First-principles data

In the lab, In (I4/mmm) shows a volume of 25.49 Å³/atom (diffraction). In [P6_3/mmc, No. 194] was studied in DFT-PBE, where its average volume per atom equals 27.5 Å³ per atom.
Within rev-vdW-DF2, SnSiGe2 [P-4m2] is found to have an average volume per atom of 25.6 Å³ per atom.
A Sb dopant on a Mg site (site 1 of 2) in Mg3ZnO4 [Cmmm, No. 65] (under -1% of biaxial strain in the (001) plane ({110} on the underlying cubic axes), 16.7% Sb) was studied in BLYP (remark: doubtful), where its net spin magnetisation per cell equals 0.002 Bohr magnetons and its largest single-site spin moment (m_max) equals 0.001 Bohr magnetons.
Within DFT-PBEsol, a neutral Mo vacancy defect in WMoSe4 [P-6m2, No. 187] (24-atom cell, from the pure elements) (remark: doubtful: it includes the strain energy of another functional's geometry) is found to have a formation energy E_f of 5.03 eV.
Experiment gives TaGe2 (P6222) a band gap of 0 eV (C40, a metal, no gap). Within DFT-PBE, TaGe2 [P6_222, No. 180] is found to have a theoretical band gap of 0.00 eV.
Within DFT-PBEsol, the (110) surface of Sn [Ia-3] (8.4 Å film, hydrogen-capped) is found to have an EA of 4.33 eV.
Within SevenNet-0 (machine-learned potential), Rb2HfI2Cl4 [I4/mmm, No. 139] is found to have an average volume per atom of 37.4 Å³ per atom.
Within PET-OMat-S (machine-learned potential), neutral antisite Sc on the Ge sublattice (next to 4 Ga, 2 Ge, 4 Sc and 2 Zr) in ScZrGa2Ge2 [Amm2, No. 38] (36-atom cell, from the pure elements) is found to have a formation energy E_f of 0.15 eV.
Within DFT-PBEsol, a Si dopant on a C site (next to 6 W) in TiW3C2N2 [P3m1, No. 156] (1 in 8) is found to have a cell length a of 2.912 Å, a cell length c of 11.35 Å, a mean distance between the dopant and its 6 nearest neighbours of 2.308 Å and a volume change per atom of 3.062 %.
Within PBE+SOC, an atomically thin sheet of GeBi2Te4 [R-3m, No. 166] (2 layers) is found to have an EA of 4.71 eV.
WMo [Cmmm, No. 65] was studied in DFT-PBEsol, where its cell length a equals 3.142 Å, its b lattice parameter equals 4.454 Å, its cell length c equals 4.428 Å, its D_calc equals 15.00 g/cm3, its mean nearest-neighbour (NN) spacing equals 2.715 Å and its minimum nearest-neighbour distance equals 2.715 Å.
Within DFT-PBEsol, a (100)-oriented TaWN2 surface [Imm2, No. 44] (4.4 Å film) (remark: doubtful: it includes the strain energy of another functional's geometry) is found to have a surface energy γ of 3.09 J m-2.
Within DFT-PBE, an O dopant on a N site (next to 6 Mo) in TaMoCN [P3m1, No. 156] (12.5% O) is found to have a density of states within about 0.4 eV of the Fermi energy of 0.366 states/eV per atom.
Within r2SCAN+rVV10, a neutral O vacancy (site 3 of 4) in SnGeSi2O8 [C2] (24-atom cell) is found to have a theoretical width of the largest electronic gap close to E_F of 4.303 eV and a theoretical energy separation between the highest filled and lowest empty states of 4.303 eV.
When Pt (Fm-3m) is measured, the volume is 15.09 Å³/atom (diffraction). Pt [Fm-3m] was studied in DFT-PBEsol, where its average volume per atom equals 15.0 Å³ per atom.
Experiment gives Sb2Se3 (Pnma) a = 11.741, b = 3.962, c = 11.585 Å (orthorhombic, 40 K, Pnma setting, powder XRD, on the paper's own axes). Within PBE+D3(BJ), Sb2Se3 [Pnma, No. 62] is found to have a cell length a of 11.66 Å, a b lattice parameter of 3.986 Å and a cell length c of 11.32 Å.
Within r2SCAN+D3(BJ), a neutral Nb vacancy defect (next to 6 Se) in Nb2SSe3 [P3m1, No. 156] (24-atom cell) is found to have a density of states within about 0.4 eV of the Fermi energy of 0.539 states/eV per atom.
When bulk GaN (cubic, F-43m) is measured, the band gap is 3.23 eV (300 K). The (110) surface of zinc-blende GaN [F-43m] (11.1 Å film) was studied in PBE0@PBE, where its theoretical band gap equals 3.46 eV.
Within DFT-r2SCAN, ZnCdO2 [P4/mmm, No. 123] is found to have a B_0 of 165 GPa.
Within DFT-PBEsol, the (100) surface of TiTaSi2 [Immm] (7.1 Å film) is found to have a WF of 4.25 eV.
Measurements on MoTe2 (P63/mmc) find a volume of 24.96 Å³/atom (diffraction). 3R-MoTe2 [R3m] was studied in DFT (LDA), where its average volume per atom equals 24.9 Å³ per atom.
In the lab, SiO2 (phase not stated) shows a mean surface energy of 0.2577 J/m² (powder, filler surface in air, sum of dispersion and polar components, gravimetric wetting measurement). The (110) surface of orthorhombic tridymite (SiO2) [C222_1, No. 20] (4.4 Å film) was studied in DFT-PBE, where its surface energy γ equals 0.53 J m-2.
a (110)-oriented HfTiGe2Si2 surface [F222, No. 22] (8.7 Å film) was studied in DFT-PBEsol, where its WF equals 4.07 eV.
Within DFT-r2SCAN, a Sn dopant on an Al site (site 1 of 4) in Ti2NbAl9 [C2/m, No. 12] (1 in 18) is found to have a density of states within about 0.4 eV of the Fermi energy of 0.306 states/eV per atom.
A neutral Sn-on-Zr antisite in Ba2ZrSnO6 [Fm-3m] (40-atom cell) was studied in DFT-PBE, where its mean outward relaxation of the nearest neighbours around the defect equals -0.011 Å and its maximum change in position of a host atom equals 0.017 Å.
Within DFT-PBEsol, a Ni dopant on an Ag site (site 1 of 3) in Ag3Cu3Sn2 [Pm, No. 6] (8.33% Ni) is found to have a cell length a of 4.998 Å, a b lattice parameter of 4.481 Å, a cell length c of 5.649 Å, a mean distance between the dopant and its 12 nearest neighbours of 2.779 Å and a volume change per atom of -1.546 %.
Al5GaSb6 [Cm, No. 8] was studied in DFT-r2SCAN, where its average volume per atom equals 29.4 Å³ per atom.
A neutral P vacancy defect (next to 1 Ga and 3 In) in In2GaP3 [P3m1, No. 156] (24-atom cell, from the pure elements) was studied in DFT-r2SCAN (remark: doubtful), where its formation energy E_f equals 2.76 eV.
A film, in (110) orientation, of NaI (about 11 Å thick, with Rb for the outermost Na) was studied in HSE06@PBE, where its theoretical E_g^dir equals 4.010 eV.
Within DFT-PBEsol, Ta3NbC4 [Pm-3m, No. 221] is found to have a formation energy per atom of -0.67 eV atom⁻¹.
Within DFT-PBEsol, an O dopant on a F site in wurtzite LiF (1 in 18) is found to have a net spin magnetisation per cell of 1 Bohr magnetons and a largest single-site spin moment (m_max) of 0.699 Bohr magnetons.
Within GFN1-xTB (tight binding), In2Ga3AlP6 [Cm, No. 8] is found to have a B_0 of 71 GPa.